Computed values

At the PET-OMat-S (machine-learned potential) level, Al_Cd in zinc blende CdSe (F-43m) (1 in 16) shows a substitution energy of -0.26 eV.
According to DFT-PBEsol, MgZn2O3 (Cm) has a calculated widest gap near the Fermi level of 1.382 eV and a calculated gap between filled and empty levels of 1.382 eV. In experiments on MgZn2O3 (alloy, P63mc), the band gap is 3.99 eV (film, optical transmission).